Simulation summary

HfCuGa [P63/mmc]
functional: r²SCAN
lattice parameter a: 4.195 Å
lattice parameter c: 6.287 Å
ρ: 10.81 g/cm³
mean nearest-neighbor separation: 2.577 Å
Hf–neighbour distance averaged over the 14 closest atoms: 2.924 Å

Pt2Mo-type MoNi2 [Immm]
functional: PBEsol
N(E) within ~0.4 eV of EF: 0.704 states/eV per atom
GH: 107.2 GPa
E_Hill: 282.9 GPa
Poisson's ratio (Voigt–Reuss–Hill average): 0.319
polycrystalline longitudinal elastic wave velocity vl: 6.375 km s⁻¹
transverse sound velocity vt of the polycrystalline aggregate: 3.284 km s⁻¹

Mo2AsP [Pmm2], superlattice, 4/4 stacking
functional: r²SCAN
As–neighbour distance averaged over the 6 closest atoms: 2.531 Å

Sc3InSe3S3 [R3], 1 + 1 superlattice
functional: PET-OMat-S (machine-learned potential)
mean atomic volume: 23.4 A^3/atom

PuIr3B2 [P6/mmm]
functional: PBEsol+SOC
N(E) within ~0.4 eV of EF: 0.837 states/eV per atom
maximum site-projected spin moment: 4.754 μ_B
largest orbital moment magnitude on any atom: 2.942 μ_B

Ta2Nb2FePt [Cmmm], 2 + 2 superlattice
functional: PBEsol
mean atomic volume: 16.3 A^3/atom

MgZr2In [P4/mmm]
functional: BLYP
N(E) within ~0.4 eV of EF: 0.855 states/eV per atom

Ta2CSeTe, atomically thin sheet, parallel-stacked bilayer, Te on top of Ta
functional: HSE06+D3(BJ)
remark: doubtful
vacuum work function: 5.03 eV

YInCO [P63mc]
functional: MACE-MPA-0 (machine-learned potential)
formation energy per atom: -1.17 eV/atom

Zr4C [Pm-3m]
functional: PET-OMAD-S (machine-learned potential)
formation energy per atom: -0.31 eV/atom

BaSrMg2Co2Ga4 [P4/mmm], 1 + 1 superlattice
functional: PBEsol
mean atomic volume: 20.7 A^3/atom

ZrTiSi [P4/nmm], 1 + 1 superlattice
functional: v2-sregTM
N(E) within ~0.4 eV of EF: 0.847 states/eV per atom

Co2CuAl2 [I4mm]
functional: HSE06
calculated Eg: 0.00 eV

Eu4As2O [I4/mmm]
functional: PBEsol
mean atomic volume: 24.2 A^3/atom
experimental value: volume 26.57 Å³/atom (diffraction)

NiO2, atomically thin sheet
functional: r2SCAN+D3(BJ)
IP: 8.76 eV

NiSi2 [Fm-3m]
functional: LDA
formation energy per atom: -0.46 eV/atom
experimental value: formation enthalpy -94.5 kJ/mol (298 K)